| crystal | symmetry | case | theory | remark | result | experiment |
|---|---|---|---|---|---|---|
| CaCdF4 | R-3m | - | HSE06@PBE | - | computed E_gap 6.3 eV | - |
| AsIn₄P₃ | No. 160 | - | PBE+D3(BJ) | - | computed E_gap 0.2 eV | - |
| Au₃CuSn₄ | No. 12 | +2% biaxial strain in the (001) plane | r2SCAN | - | mean atomic volume 22 Å³ per atom | - |
| wurtzite MgO | - | - | MACE-MPA-0 (machine-learned potential) | without LO-TO splitting | highest phonon wavenumber at q = 0 (without LO–TO splitting) 513 cm⁻¹ | MgO (rocksalt, Fm-3m): highest zone-centre phonon = 401 cm⁻¹ (powder, IR absorption) |